Computed values

At the r2SCAN+rVV10 level, LiBiO2 (Cc) shows a volume per atom of 14 Å^3/atom. When LiBiO2 (Ibam) is measured, the volume is 14.51 Å³/atom (diffraction).

At the r2SCAN+D4 level, CI2OPt (C2/c) shows a volume per atom of 29 Å^3/atom.

At the r2SCAN+rVV10 level, Ni2MnO6 (P-31m) shows a volume per atom of 10 Å^3/atom.

According to r2SCAN+rVV10, Ca4S3Se (Cmmm) has a volume per atom of 24 Å^3/atom.

At the DFT-PBE level, divanadium phosphide (P4/nmm) shows a volume per atom of 13 Å^3/atom.

According to revPBE+D3, (C4H8O2)(Cl2) (C2/m) has a volume per atom of 10 Å^3/atom.

According to r2SCAN+rVV10, manganese iron sulfide (MnFe2S4) (I-42m) has a volume per atom of 20 Å^3/atom.

According to r2SCAN+rVV10, copper cadmium oxide (Cu2CdO4) (P2/c) has a volume per atom of 12 Å^3/atom.

At the DFT-r2SCAN level, sodium iron selenide (NaFe2Se2) (C2/m) shows a volume per atom of 20 Å^3/atom.

According to r2SCAN+rVV10, SrZnIn2Se4 (Cmc21) has a volume per atom of 27 Å^3/atom.

According to DFT-HSE06, CuBeGaSe3 (Cm) has a volume per atom of 20 Å^3/atom.

At the DFT-r2SCAN level, RbNaCrO4 (P-3) shows a volume per atom of 18 Å^3/atom.